inverse Heusler Fe2CoSi (F-43m) by BEEF-vdW => total magnetic moment per atom 1.24 μB per atom; vs experiment: saturation moment per atom = 1.22 μB (polycrystal, 5 K, SQUID magnetometry at 5 T)
tetragonal Cu$_4$MgP$_2$ (#136), (001) face, film 3.7 angstroms in thickness by r2SCAN meta-GGA => average DOS within approximately ±0.2 eV of the Fermi level 0.168 states/eV per atom
tetragonal Ni$_5$Cr (#123), (110) face, film 6.9 angstroms in thickness by TM (remark: doubtful) => average DOS within approximately ±0.2 eV of the Fermi level 1.425 states/eV per atom, spin polarization P close to the Fermi level -53.12 %, largest local spin magnetic moment μ$_{spin}$ 2.239 μB
monoclinic ordered InSe$_{0.75}$S$_{0.25}$ (#6) by HSE06+D3 => cell length a 8.818 Å, unit-cell parameter b 3.989 Å, lattice parameter c 13.82 Å, ρ$_{calc}$ 5.153 g/cc, mean NN distance 2.600 Å, lattice parameter β (conventional cell) 105.0 °